manganese diboride [P6/mmm]
functional: PBEsol
average DOS within approximately ±0.4 eV of the Fermi level: 0.270 states/eV per atom
maximum spin magnetic moment on a single atom: 2.138 μB
experiment: ordered moment 2.6 μB (powder, for Mn, neutron diffraction)

ordered MoS1.5Se0.5 [P3m1], phosphorus replacing sulfur (PS) (site 1 of 3), 16.7% P
functional: HSE03
calculated electronic gap between occupied and empty levels: 0.000 eV

alpha-ThSi2-type lanthanum disilicide [I41/amd], neutral silicon-site vacancy (VSi), 30-atom cell, La-rich
functional: MACE-MPA-0 (machine-learned potential)
formation energy E_f: -0.7 eV

W4Mo2Ir3Ag3 [Pm]
functional: vdW-DF
average DOS within approximately ±0.4 eV of the Fermi level: 0.669 states/eV per atom

(0001) hcp copper surface, 4.1 Å film
functional: PBEsol
surface energy σ: 1.6 J/m²
experiment: Cu (Fm-3m): mean surface energy 1.67 J/m²

Lu2GeSiO7 [Cm]
functional: r2SCAN
mass per unit volume: 6.466 g/cm³
mean distance to the closest neighbouring atom: 1.772 Å
length of lattice vector a: 6.828 Å
lattice parameter b: 8.931 Å
c-axis length: 4.847 Å
∠(a, c) of the conventional cell: 102.1 deg

andalusite (Al2SiO5), tin replacing aluminum (SnAl) (5-fold site), 1 in 8
functional: PBE+D3(BJ)
remark: doubtful: it includes the strain energy of another functional's geometry
energy of substitution: 7.0 eV

NaIn [Pm-3m]
functional: PBE
average DOS within approximately ±0.2 eV of the Fermi level: 0.522 states/eV per atom
average Fermi velocity: 10.56 10⁵ m/s